Calculated properties

We ran r2SCAN+D3(BJ) on C3H5AuClN (P21/m) and found that its atomic volume is 12.0 Å³/atom.
When MgGa2Te4 (I422, #97) (at 6 GPa) is calculated with r2SCAN, the atomic volume is 26.1 Å³/atom.
When Ta5WCo4 (P4/mmm, #123) is calculated with PBEsol, the atomic volume is 14.4 Å³/atom.
We ran r2SCAN on Mg5Ag6Pb (Immm, #71) and found that its atomic volume is 18.9 Å³/atom.
When RhPt3 (Pm-3m, #221) (+1.2% biaxial strain in the (001) plane) is calculated with PET-OMat-S (machine-learned potential), the atomic volume is 15.3 Å³/atom.
When Ga2AlAs3 (Cmc21, #36) (Cmc21 order with 33% unlike pairs) is calculated with r2SCAN, the atomic volume is 22.8 Å³/atom.
We ran PBEsol on ordered HgS0.125Se0.875 (P3m1, #156) and found that its atomic volume is 28.6 Å³/atom.
When silver indium telluride (Amm2, #38) is calculated with PBEsol, the atomic volume is 33.2 Å³/atom. Measurements on AgInTe2 (I-42d) find a volume of 33.02 Å³/atom (diffraction).
When Ba2IrPtSe6 (Fm-3m) (at 6 GPa) is calculated with PBEsol, the atomic volume is 23.3 Å³/atom.
We ran HSE06 on SnHg4SeTe4 (Imm2) and found that its atomic volume is 36.0 Å³/atom.
When PdCu2F5 (C2/m, #12) is calculated with PBEsol, the atomic volume is 14.2 Å³/atom.
When MgIn2SnN4 (Pmm2) is calculated with PBEsol, the atomic volume is 14.1 Å³/atom.